First-principles data

AlCuNiTi (No. 216), (110)-oriented surface, 10.4 Å slab / HSE06 / calculated band gap Eg 0.00 eV
Ga₂I₃ (No. 14), (110)-oriented surface, 10.2 Å slab / r²SCAN (remark: doubtful: a missing or small moment may come from starting with too little spin, or none) / calculated band gap Eg 0.00 eV
TaN (No. 109), (110)-oriented surface, 9.2 Å slab / HISS+SOC / calculated band gap Eg 0.83 eV [experimental value: bulk TaN (ε, hexagonal, P-62m): band gap = 0 eV (a metal, no gap)]
IrZrHf₂N (No. 63), (110)-oriented surface, 6.2 Å slab / PBEsol / calculated band gap Eg 0.00 eV
Ir₈Nb (No. 139), (110)-oriented surface, 11.6 Å slab / HSE06 / calculated band gap Eg 0.00 eV
HfSeTe (No. 8), ultrathin sheet, 2-layer-thick film / HSEsol / calculated band gap Eg 0.32 eV
Mn₃CrTe₈ (No. 166), ultrathin sheet, layer number N = 1 / HSE03 / calculated band gap Eg 0.00 eV
Sn₃Ti₂S₄Se₆ (No. 8), ultrathin sheet, 2-layer-thick film / HSE06+D3(BJ) / calculated band gap Eg 0.98 eV
Mo₄TaTi (No. 65), (010)-oriented surface, 19.1 Å slab / EV93 / calculated band gap Eg 0.00 eV
Ga₂Cu₂ZrY (No. 187), (112̄0)-oriented surface, 4.2 Å slab / optB88-vdW / calculated band gap Eg 0.00 eV
TaNb11, (001) film, about 15 Å thick / rev-vdW-DF2 / calculated band gap Eg 0.00 eV
DyOF (R-3m) / r²SCAN / calculated band gap Eg 0.64 eV
Pb₆STe₅ (No. 164), (101̄0)-oriented surface, 3.9 Å slab / HISS+SOC / calculated band gap Eg 0.46 eV
HgCu₂SiS₄ (No. 121) / PBEsol / calculated band gap Eg 0.50 eV
InCr₅V₆ (No. 71) / HSE06 / calculated band gap Eg 0.00 eV
TlSe-type TlS, (100)-oriented surface, 7.7 Å slab / HSE06 / calculated band gap Eg 2.13 eV [experimental value: bulk TlS (I4/mcm): band gap = 0.94 eV (thermal gap from electrical transport)]
Cu₃HgAg₃Pt (No. 47) / HSE06 / calculated band gap Eg 0.00 eV
TiSe₂, (001) surface slab, slab thickness of about 8 Å / sX-LDA / calculated band gap Eg 0.21 eV
SnTe3 (P4/nmm), (100) surface, 6.6 Å film / PBEsol / calculated band gap Eg 0.00 eV
NiC₄N₂H₈O₄ (No. 12), ultrathin sheet, 2-layer-thick film / optPBE-vdW / calculated band gap Eg 1.00 eV
AlMoTiC (No. 186) / HISS / calculated band gap Eg 0.00 eV
SnAu₂ (No. 139), (101)-oriented surface, 10.2 Å slab / SOGGA / calculated band gap Eg 0.00 eV
ZnHfMg (No. 129), (100)-oriented surface, 6.4 Å slab / optB88-vdW / calculated band gap Eg 0.00 eV
ZnAg₂F₅ (No. 63), (001)-oriented surface, 10.6 Å slab / r2SCAN+SOC / calculated band gap Eg 0.00 eV
NiTaSi (No. 166), (101̄1)-oriented surface, 6.6 Å slab / HSE06 / calculated band gap Eg 0.00 eV
Ca2PtAu (P4/mmm), (110) surface, 9.9 Å film / HSE06 / calculated band gap Eg 0.00 eV
CuCsF₃ (No. 127), (101)-oriented surface, 10.0 Å slab / PBEsol / calculated band gap Eg 0.35 eV
Pb₃SeTe₂ (No. 59), (100)-oriented surface, 4.5 Å slab / LDA / calculated band gap Eg 1.07 eV
Rh₃MgCa₂ (No. 194), (101̄0)-oriented surface, 9.5 Å slab / HSE06 / calculated band gap Eg 0.00 eV
MnTlAsI₆ (No. 149) / PBEsol / calculated band gap Eg 1.09 eV
TiVN (P3m1) / HSE06 / calculated band gap Eg 0.00 eV
CuCo₂Ti₃ (No. 123) / PBEsol / calculated band gap Eg 0.00 eV